monoclinic Ga3 Gd1 O6 (Cm, No. 8) / GGA-PBEsol / hole mass (harmonic mean over directions): 1.467 m_e / largest spin moment on one atom: 6.769 μB
Cl3 Y1, nanosheet / HSEsol / calculated smallest direct gap: 6.533 eV
thortveitite-type Y2Si2O7, under +1.12% shear between [010] and [100] / GGA-PBE / mean electron effective mass: 0.52 electron masses
tetragonal Cd2 Hg1 Te3 (I-4m2, No. 119) / GGA-PBEsol / lowest optical phonon at the zone centre (negative if imaginary): 25.84 cm⁻¹
AlN (F-43m) / PET-MAD-S 1.6 (machine-learned potential) / volume: 10.4 Å³ per atom [expt.: AlN (P63mc): volume 10.43 Å³/atom (diffraction)]
cubic Ba1 Bi3 (Pm-3m, No. 221) / rSCAN / density of states within about 0.2 eV of the Fermi level: 0.538 states/eV per atom / mean Fermi velocity: 8.673 10⁵ m/s
monoclinic Co2 Ni1 O4 Pd1 (P2/m, No. 10), -2.25% equibiaxial strain in (100) / CHGNet 0.3.0 (machine-learned potential) / volume: 10.4 Å³ per atom
orthorhombic Ba1 Hf1 O6 Pb1 Zr1 (Pmmm, No. 47) / GGA-PBEsol / longest distance from Pb to its first shell of neighbours: 2.937 Å
cubic perovskite CsHgCl3 / MACE-MPA-0 (machine-learned potential) / volume: 31.6 Å³ per atom [expt.: volume 32.20 Å³/atom (diffraction)]
trigonal B2 In1 N2 P1 (P3m1, No. 156) / GGA-PBEsol / volume: 11.0 Å³ per atom
rhombohedral Al5 As4 P1 (R3m, No. 160) / SevenNet-0+D3(BJ) (machine-learned potential) / bulk modulus: 79 GPa
PtNi5 (P2/m), +2.25% uniaxial strain along [010], other dimensions held / GGA-PBE / density of states within about 0.2 eV of the Fermi level: 1.684 states/eV per atom / spin polarisation near the Fermi level: -75.03 % / largest spin moment on one atom: 0.722 μB / energy relative to the unstrained cell: 5.489 meV/atom / uniaxial stress, positive in tension: 6.721 GPa